Calculated properties

tetragonal GdSn₃ in P4/mmm, uniaxially strained by -1.5% along [110] / LDA / calculated band gap: 0.00 eV
rhombohedral Pb₃Cd₂Se₅ in R-3m, uniaxially strained by +2% along [11-20] / r2SCAN / calculated band gap: 0.58 eV
Ga5Al2N7 in Imm2, Imm2 order with 43% unlike pairs / HSE06 / calculated band gap: 3.52 eV
rhombohedral Sb₂Se₂Te in R-3m, pressure: 2 GPa / r2SCAN+D3(BJ) / calculated band gap: 0.27 eV
orthorhombic TiVMo₂N₂ in Amm2 / HISS / calculated band gap: 0.00 eV
trigonal Ga₃B₃As₄Sb₂ in P3m1, biaxially strained by -3.6% in the (0001) plane / LDA / calculated band gap: 0.00 eV
rhombohedral TiZr₂Rh₄Zn in R-3m / LDA / calculated band gap: 0.00 eV
Cs2YScSe4 in P-3m1 / HSE06 / calculated band gap: 2.52 eV
BiSb3S2Se2Te2 in Pm, -1.2% uniaxial strain along [100] / Hartree-Fock / calculated band gap: 4.81 eV
tetragonal Zr₄NiGa in P4/mcc, pressure: 12 GPa / WC / calculated band gap: 0.00 eV
tetragonal Ti₂Co in I4/mmm, uniaxially strained by +1.2% along [110] / HSE03 / calculated band gap: 0.00 eV; vs observed: unstrained Ti2Co (Fd-3m): band gap 0 eV (a metal, no gap)
tetragonal CrFe₅Al₂ in I4/mmm, +2.4% strain along the [001] axis, no transverse cell relaxation / LDA / calculated band gap: 0.00 eV
monoclinic Cd₅Hg₂STe₆ in Cm, biaxially strained by +2.4% in the (001) plane / B3LYP / calculated band gap: 1.07 eV
hexagonal ordered Cd₀.₅Zn₀.₅S₀.₅Se₀.₅ in P6₃mc, biaxially strained by +2% in the (10-10) plane / PBEsol+U / calculated band gap: 0.95 eV; vs observed: Cd0.5Zn0.5S0.5Se0.5 (wurtzite, P63mc): band gap 2.43 eV (film, 300 K, optical transmission)
orthorhombic V₂Ni₃Pd₃ in Fmmm / PBEsol / calculated band gap: 0.00 eV
cubic Mn₂CoAl in F-43m / N12 (remark: doubtful) / calculated band gap: 0.00 eV